Compound	Symmetry	System	Theory	Result	measured
Cd1 Mg2 Te4 Zn1	#82	-	mTASK	computed smallest direct gap 3.575 eV	-
Ca1 Cl4 Na2	#12	-	GW (G₀W₀@r2SCAN)	computed smallest direct gap 8.319 eV	-
Al2 S1 Se2	#109	-	rev-vdW-DF2	computed smallest direct gap 2.578 eV	-
Hg1 In1 P1 S1	#160	-	QSGW	computed smallest direct gap 1.097 eV	-
GaAl6P6As	R3m	-	revPBE0	computed smallest direct gap 3.484 eV	-
Hf1 S3 Se3 Sn2	#156	-	GW (G₀W₀@PBEsol)	computed smallest direct gap 1.968 eV	-
SnS	P3m1	-0.75% biaxial strain in the (0001) plane	HSE06	computed smallest direct gap 1.965 eV	unstrained SnS (orthorhombic, Pnma): smallest direct gap = 1.3 eV (approximate)
stannite copper cadmium germanium selenide	-	(001) biaxial strain, ε = -3.6%	r²SCAN	computed smallest direct gap 0.163 eV	unstrained Cu2CdGeSe4 (α, stannite type, I-42m): band gap = 1.29 eV
β-triberyllium dinitride	-	-	LC-ωPBE	computed smallest direct gap 11.48 eV	Be3N2 (Ia-3): band gap = 3.8 eV (film, ellipsometry)
Ag1 Te1 Tl1	#63	-	r²SCAN	computed smallest direct gap 0.783 eV	-
Ac1 Na1 Te2	#194	-	DD-PBE0	computed smallest direct gap 2.787 eV	-
strontium lutetium oxide	#63	-	HSEsol+SOC	computed smallest direct gap 4.685 eV	-
normal spinel magnesium aluminium oxide	-	-3% uniaxial strain parallel to [111]	HSE06	computed smallest direct gap 7.181 eV	-
xenon(II) fluoride	#139	-	revPBE0	computed smallest direct gap 5.691 eV	-
Ge3 Si5	#121	-	PBEsol	computed smallest direct gap 0.508 eV	-
SrSnS3	Pnma	-	HSE06	computed smallest direct gap 1.514 eV	-
Ag2 Li2 P2 Sr1	#166	-	PBEsol	computed smallest direct gap 0.513 eV	-
Cd3 Se3 Te1 Zn1	#8	P = 4.5 GPa	r2SCAN0	computed smallest direct gap 2.450 eV	-
Ba3Lu4O9	R32	-	HSE06	computed smallest direct gap 4.700 eV	Ba3Lu4O9 (R3): band gap = 5.64 eV (powder, diffuse reflectance)
Ag1 Ca2 I1 O6	#146	+4.5% strain along [1-100], no Poisson relaxation	DD-r2SCANH	computed smallest direct gap 4.216 eV	-
hexagonal La2O3	P-3m1	-3% uniaxial strain along [11-20]	DD-RSH-CAM	computed smallest direct gap 6.643 eV	La2O3 (C-form, Ia-3): optical gap = 5.6 eV (film, onset of strong absorption, UV absorption edge)
Ca2 Ge1 O6 Ti1	#225	-	HSE06	computed smallest direct gap 4.542 eV; hole mass (harmonic mean over directions) 1.040 m_e	-
BaSr2CaTe4	P2/m	+1% biaxial strain in the (100) plane, other dimensions held	HISS	computed smallest direct gap 2.680 eV	-
Ca2 Hg1 P2	#139	constrained to the Sr2HgP2 lattice	r2SCAN0	computed smallest direct gap 2.562 eV	-
Cd8 S6 Se1 Te1	#160	-2% uniaxial strain parallel to [0001]	r2SCAN50	computed smallest direct gap 2.916 eV; energy relative to the unstrained cell 2.384 meV/atom; uniaxial stress, positive in tension -1.425 GPa	-
As1 Ga1 Na1	#12	applied [001]–[010] shear of +3.38%	HSE06	computed smallest direct gap 0.938 eV; energy relative to the unstrained cell 1.145 meV/atom; shear stress 0.461 GPa	-
Cs1 H2 Na1 Pd1	#160	-	N12	computed smallest direct gap 1.908 eV	-
Sr4As2BrI	R-3m	-	r2SCAN0+SOC	computed smallest direct gap 3.021 eV	-
K2NaNbO4	I-4	-	HSE06	computed smallest direct gap 5.504 eV	-
Ba4 O12 Pb1 Zr3	#229	+1.6% uniaxial strain parallel to [111]	r2SCANh	computed smallest direct gap 3.723 eV; energy relative to the unstrained cell 2.588 meV/atom; uniaxial stress, positive in tension 3.459 GPa	-
In1 K2 O4 Sc1	#10	-	DD-RSH-CAM+SOC	computed smallest direct gap 6.370 eV	-
Cd1 In2 N4 Si1	#121	P = 5 GPa	GW (G₀W₀@HSE06)	computed smallest direct gap 2.416 eV	-